Computed values

Task: estimate the DFT (PBEsol) result for calcium ruthenium trioxide (CaRuO3) (#62) (under uniaxial strain of -1.6% in the [100] direction).
Answer: first-shell Ca bond distance (max.) 2.660 Å and average lateral strain 0.665 %

Q: What does SevenNet-l3i5+D3(BJ) (machine-learned potential) give for cubic silicon nitride?
A: The modulus of rigidity (Hill average) is 247.8 GPa, the E_VRH is 606.5 GPa, the C11 is 582.4 GPa, the C12 is 258.4 GPa and the C44 is 329.4 GPa.
In experiments on Si3N4 (Fd-3m), the shear modulus is 247.5 GPa (cubic spinel (gamma), ceramic, Brillouin scattering) and the Young's modulus is 583.8 GPa (cubic spinel (gamma), ceramic, Brillouin scattering).

Task: estimate the vdW-DF2 result for yttrium scandium nitride (YScN2) (#123) (under uniaxial strain of +2% in the [110] direction).
Answer: theoretical E_gap 0.2 eV

Q: What does rev-vdW-DF2 give for iron cobalt telluride (Fe3CoTe4) (#115) (+3% biaxial (001) strain at constant perpendicular cell length)?
A: The density of states N(E) averaged over approximately EF ± 0.2 eV is 0.766 states/eV per atom, the spin polarisation of the electronic states near the Fermi level is 12.91 %, the maximum site-projected spin moment is 2.175 Bohr magnetons, the strain-induced change in total energy is 13.51 meV per atom and the mean in-plane stress (negative in compression) is 3.219 GPa.